First-principles data

Within PBEsol, Mo2GaC in P-6m2 is found to have a ΔE_f of -0.1 eV/atom.

Within vdW-DF-C09, Hf2PtS3Se3 in P3m1 (remark: doubtful: it includes the strain energy of another functional's geometry) is found to have a ΔE_f of -1.2 eV/atom.

Within HSE06, CdHgSe2 in Cm is found to have a ΔE_f of -0.5 eV/atom.

Within SevenNet-0+D3(BJ) (machine-learned potential), AgAuBr2Cl2 in P-1 is found to have a ΔE_f of -0.5 eV/atom.

double perovskite Ba2ScNbO6 in Fm-3m was studied in r²SCAN+D3(BJ)-ATM, where its ΔE_f equals -3.5 eV/atom.

Within PBEsol, ZnAl2Te4 in Fd-3m is found to have a ΔE_f of -0.4 eV/atom.

Be2Zn3S4Te in R3m was studied in PBEsol, where its ΔE_f equals -0.7 eV/atom.

Within SOGGA11, In6AlN7 in I-4m2 (remark: doubtful: it includes the strain energy of another functional's geometry) is found to have a ΔE_f of 0.1 eV/atom.

BaO4 in P2/m was studied in r²SCAN+D3(BJ), where its ΔE_f equals -1.1 eV/atom.

Sr2Mg2ZnAg3Si4 in Cm was studied in HSE06 (remark: doubtful: it includes the strain energy of another functional's geometry), where its ΔE_f equals -0.2 eV/atom.

RbYTe2 in P-3m1 was studied in MACE-MPA-0 (machine-learned potential), where its ΔE_f equals -1.4 eV/atom.

Pb6S2TeSe3 in Cm was studied in r²SCAN+rVV10 (remark: doubtful: it includes the strain energy of another functional's geometry), where its ΔE_f equals -0.7 eV/atom.

Within HSE06, RuRhGaGe in F-43m (remark: doubtful: it includes the strain energy of another functional's geometry) is found to have a ΔE_f of -0.6 eV/atom.

Ti4TaRh3 in P4/mmm was studied in PBEsol, where its ΔE_f equals -0.6 eV/atom.

CGeSi3 in R3m was studied in HSE06, where its ΔE_f equals 0.4 eV/atom.

Sb4GaNAs4 in I-4 was studied in r²SCAN+rVV10 (remark: doubtful: it includes the strain energy of another functional's geometry), where its ΔE_f equals 0.2 eV/atom.

Within MACE-MPA-0+D3(BJ) (machine-learned potential), Na7LiO4 in Imm2 is found to have a ΔE_f of -1.4 eV/atom.

Within optB86b-vdW, InGaBr6 in C2 (remark: doubtful: it includes the strain energy of another functional's geometry) is found to have a ΔE_f of -1.1 eV/atom.

Ba2Ca6ZnAg3 in I4mm was studied in r2SCAN, where its ΔE_f equals -0.2 eV/atom.

Sn4SSe3 in R-3m was studied in PET-OMat-S (machine-learned potential), where its ΔE_f equals -0.4 eV/atom.

TaNiAl in P-6m2 was studied in OFR2, where its ΔE_f equals -0.3 eV/atom.

Within HSE06, TiSnO4 in I-4m2 is found to have a ΔE_f of -2.4 eV/atom.

SrAgI2Br in C2 was studied in SevenNet-0+D3(BJ) (machine-learned potential), where its ΔE_f equals -1.5 eV/atom.

When Cs3NaMo2O8 (P-3m1) is measured, the formation enthalpy is -3000 kJ/mol for Cs3NaMo2O8, or -2.22 eV/atom (glaserite type, powder, 298.15 K, solution calorimetry in 2 M HNO3). Cs3NaMo2O8 in P-3m1 was studied in WC (remark: doubtful: it includes the strain energy of another functional's geometry), where its ΔE_f equals -2.1 eV/atom.

ScTiCu in P4/nmm was studied in HSE06, where its ΔE_f equals -0.1 eV/atom.

Within LDA, MgFeNi2C in P4/mmm (remark: doubtful: it includes the strain energy of another functional's geometry) is found to have a ΔE_f of -0.2 eV/atom.

SrMg2O3 in Immm was studied in GAM, where its ΔE_f equals -2.2 eV/atom.

CsNa2LaI6 in R3 was studied in r2SCAN, where its ΔE_f equals -1.8 eV/atom.

As measured, Li2O (Fm-3m) has a formation enthalpy of -598 kJ/mol (298 K, Kubaschewski thermochemical tables). Within LDA, lithium oxide in P4_2/mnm is found to have a ΔE_f of -2.0 eV/atom.

Cs2SnCl4I2 in I4/mmm was studied in PET-OMat-S+D3(BJ) (machine-learned potential), where its ΔE_f equals -1.6 eV/atom.

Within PBEsol, CdHgZnS3 in Imm2 is found to have a ΔE_f of -0.5 eV/atom.

Mo2Pt3Ni in P-6m2 was studied in r2SCAN, where its ΔE_f equals -0.1 eV/atom.